DFT results

ZrTiNi₂Si₄ (space group Pm), +3% biaxial strain in the (010) plane by LDA → a 5.204 Å, b 3.692 Å, cell parameter along the c axis 5.688 Å, calculated density 5.604 g/cm³, ⟨dNN⟩ 2.406 Å, shortest Ni nearest-neighbour distance 2.315 Å
LaPbAlTiO₆ (space group F4̄3m), +2% uniaxial strain along [001] by HSEsol → theoretical energy gap 3.7 eV
ordered Mo₀.₅W₀.₅Co₂ (space group F4̄3m) by PBEsol → cell volume per atom 12 A^3/atom
KAg₂PS₄ (space group I4̄2m), +3% biaxial strain in the (100) plane, other dimensions held by PBE → direction-averaged hole mass mh (harmonic mean) 0.644 m_e
Nb₅Mo₃ (space group R32) by PET-OMat-S (machine-learned potential) → cell volume per atom 18 A^3/atom
Sc₂InAl₂N₅ (space group R3̄m) by PBE → direction-averaged hole mass mh (harmonic mean) 0.637 m_e
tetragonal perovskite BaTiO₃, -0.75% biaxial strain in the (001) plane by rigid-ion Morse (force field) (remark: doubtful) → lowest ω_opt(Γ) (< 0 if imaginary) 193.2 cm-1
Bi₂Te₃ (space group R3̄m), +2% biaxial strain in the (0001) plane, other dimensions held by PBE+D3(BJ) (remark: doubtful: the gap is so narrow that the bands may be inverted) → conduction-band effective mass 0.09 m_e [experimental value: unstrained Bi2Te3 (tetradymite, R-3m): electron mass 0.58 m_e (density-of-states)]
Y3LuO6 (space group R3), on the lattice of Y3ScO6 by PBE → theoretical direct band gap 4.624 eV
ordered Mg₀.₅Zn₀.₅O (space group Cmmm) by rSCAN (remark: doubtful: it includes the strain energy of another functional's geometry) → formation energy per atom -2.3 eV/atom
rutile NiF2 (space group P42/mnm), +0.8% biaxial strain in the (001) plane by r2SCAN → a 4.682 Å, cell parameter along the c axis 3.041 Å, calculated density 4.818 g/cm³, ⟨dNN⟩ 2.001 Å, shortest Ni nearest-neighbour distance 2.001 Å, maximum first-shell bond length around nickel 2.006 Å [experimental value: unstrained NiF2 (P42/mnm): density 4.7 g/cm³ (298 K); unstrained NiF2 (rutile, P42/mnm): a = 4.65, c = 3.083 Å]
TiWO5 (space group I4mm) by PET-MAD-S 1.6+D3(BJ) (machine-learned potential) → lowest ω_opt(Γ) (< 0 if imaginary) -180.3 cm-1
LaTi₂SbO₆ (space group Cm) by PBEsol → avg. NN distance at the Sb site (2 neighbors) 2.182 Å
CoIr (space group P4mm) by PET-OMat-S (machine-learned potential) → cell volume per atom 13 A^3/atom
GeSi3 (space group Cm), -1% uniaxial strain along [001] by GFN1-xTB (tight binding) → cell volume per atom 24 A^3/atom
ordered CuCl₀.₇₅Br₀.₂₅ (space group P3m1), +2.4% uniaxial strain along [1-100], other dimensions held by GFN1-xTB (tight binding) → strain energy 2.811 meV/atom, tension-positive uniaxial stress 1.724 GPa
W₃Ti₄MoSi₈ (space group Pm), -0.8% biaxial strain in the (010) plane by r2SCAN → cell volume per atom 14 A^3/atom
ordered Hf₀.₂₅Ti₀.₇₅O₂ (space group P4̄2m) by SevenNet-0 (machine-learned potential) → cell volume per atom 10 A^3/atom
CGeSi14 (space group P-42m) by GFN1-xTB (tight binding) (remark: without LO-TO splitting) → highest optical phonon frequency at Γ 485 cm-1
ZrSiO4 (space group F-43m), -1.5% biaxial strain in the (110) plane, other dimensions held by r2SCAN → theoretical direct band gap 5.455 eV
Ti3CN2 (space group P-3m1), +1.5% biaxial strain in the (0001) plane by GFN1-xTB (tight binding) → cell volume per atom 10 A^3/atom
A15 V₃Si (space group Pm3̄n), +0.5% biaxial strain in the (001) plane by PBEsol → theoretical energy gap 0.0 eV [experimental value: unstrained V3Si (Pm-3n): band gap 0 eV (a metal, no gap)]
ordered GeS₀.₁₂₅Se₀.₈₇₅ (space group Cm), +2.4% biaxial strain in the (001) plane by rev-vdW-DF2 → theoretical energy gap 0.9 eV
FeNi₂ (space group I4/mmm) by PBE → net magnetic moment μ 1.3 μB/atom [experimental value: FeNi2 (alloy, Fm-3m): saturation moment per atom 1.444 μB (2 K, SQUID)]
K₄Na₂Co₂O₅ (space group P4₂/mnm) by r2SCAN → theoretical E_CBM − E_VBM over the mesh k-points only (may exceed the true Eg, taken as 0 if below 0.1 eV) 1.01 eV
calcite-type NaNO₃ by PBE → lowest ω_opt(Γ) (< 0 if imaginary) 68.06 cm-1, ε∞ (isotropic average) 2.210, directionally averaged long-wavelength refractive index 1.487, extraordinary minus ordinary refractive index -0.225 [experimental value: refractive index 1.5 (nitratine, at 589 nm, mean refractive index), size of the birefringence 0.251 (nitratite, at 589 nm, uniaxial negative)]
Pb2HfTiO6 (space group P4/mmm) by PBEsol → a 4.040 Å, cell parameter along the c axis 7.991 Å, calculated density 9.378 g/cm³, ⟨dNN⟩ 2.136 Å, shortest Pb nearest-neighbour distance 2.770 Å, maximum first-shell bond length around lead 2.914 Å
WV2MoO10, sheet, +0.5% biaxial strain in its plane by PBE → largest on-site spin moment 0.890 μ_B, strain energy 0.000 meV/atom, average in-plane stress (tensile positive) 0.123 N/m
H (space group I4/mmm), +1.2% uniaxial strain along [001] by rev-vdW-DF2 → ⟨dNN⟩ 0.751 Å, avg. transverse strain εT -0.611 %
ScGaO₃ (space group C2/m) by mBJ → theoretical direct band gap 5.353 eV
CdAsTe₃ (space group C2/m), -1% biaxial strain in the (001) plane by PBE+D3(BJ) → cell volume per atom 30 A^3/atom
rhombohedral NaNbO₃ (space group R3c) by PBE → formation energy per atom -2.5 eV/atom [experimental value: NaNbO3 (orthorhombic, Pbcm): formation enthalpy -1287 kJ/mol (298 K)]